How well do first-principles methods describe orthorhombic Mo4O11 (Pnma)?

Volume
- measured: 15.04 Å³/atom (diffraction)
- calculated, hybrid DFT (HSE06): 15.05 Å³/atom
- calculated, r2SCAN+U: 15.4 Å³/atom
- calculated, DFT (r2SCAN): 15.21 Å³/atom